| formula | symmetry | functional | bulk modulus K [GPa] | measured |
|---|---|---|---|---|
| Ca2Mg2GeSi | No. 99 | DFT-r2SCAN | 51 | - |
| Ba5Re3O15Br | No. 185 | DFT-r2SCAN | 58 | - |
| Ba7LaRh3 | R3m | r2SCAN+rVV10 | 14 | - |
| strontium sulphide (SrS) | No. 221 | DFT-r2SCAN | 56 | SrS (Fm-3m): bulk modulus = 58 GPa (powder) |
| Ta8Nb3 | No. 12 | DFT-r2SCAN | 195 | - |
| Pd3Au2Zn | No. 65 | DFT-r2SCAN | 162 | - |
| CaLaNi2 | Amm2 | DFT-r2SCAN | 45 | - |
| Mg3PtBi | No. 11 | DFT-r2SCAN | 48 | - |